DFT results

* In₂HgTe₄ (P2₁2₁2₁): DFT-HSE06 computed electronic band gap 1.15 eV [measured: In2HgTe4 (I-4): band gap = 0.86 eV]